Computed values

AsB₂Ge₂PSi₂ (P4̄)
functional: PET-OMat-S (machine-learned potential)
polycrystalline shear wave velocity: 4.340 km/s
θ_D from elastic constants: 557.0 K

O₃SrZr(110) (C2/c), film thickness 11.1 Å
functional: hybrid DFT (HSE06)
theoretical electronic band gap: 3.52 eV

PdRh₃(110) (P4/mmm), film thickness 5.7 Å
functional: hybrid DFT (HSE06)
work function Φ: 4.98 eV

Sn2Ge3S2Se3 (Cm)
functional: MACE-MPA-0 (machine-learned potential)
lowest ω_opt(Γ) (< 0 if imaginary): 42.46 cm⁻¹

AlB2-type B₂Ti(101̄1) (P6/mmm), film thickness 12.1 Å
functional: DFT (LDA)
work function Φ: 4.88 eV
experiment: B2Ti (P6/mmm): work function = 4.08 eV (extrapolated to 0 K from linear high-temperature dependence)

Au₃CuIr₂Ni₁₀ (Pmmm)
functional: SevenNet-l3i5 (machine-learned potential)
E_f: 0.14 eV atom⁻¹

AgAuPtZn (P4mm)
functional: r²SCAN+SOC
remark: doubtful: it includes the strain energy of another functional's geometry
E_f: -0.26 eV atom⁻¹

IrLaZn (Pnma), neutral vacancy on the La sublattice, 24-atom host supercell, chemical potentials taken from the elemental phases
functional: hybrid DFT (HSE06)
remark: doubtful: it includes the strain energy of another functional's geometry
ΔE_f: 4.04 eV

F₆LuRb₃(010) (C2/m), film thickness 13.1 Å
functional: rev-vdW-DF2
electron affinity χ: 2.16 eV

La2Ag3GaAl4 (P-4m2), neutral La vacancy, 30-atom cell, from the pure elements
functional: r²SCAN+SOC
remark: doubtful: it includes the strain energy of another functional's geometry
ΔE_f: 4.27 eV

NbO₄Y(010) (P2/c), film thickness 5.4 Å
functional: HSEsol
theoretical min. direct gap: 5.544 eV
experiment: bulk NbO4Y (monoclinic fergusonite, C2/c): band gap = 4.56 eV (powder, 300 K, diffuse reflectance)

ordered Sn₀.₂Ge₀.₄Si₀.₄(001) (C2/m), slab thickness 11.0 Å, H-passivated
functional: N12
remark: doubtful: it includes the strain energy of another functional's geometry
surface energy referenced to the bulk and molecular H₂: 0.548 J/m2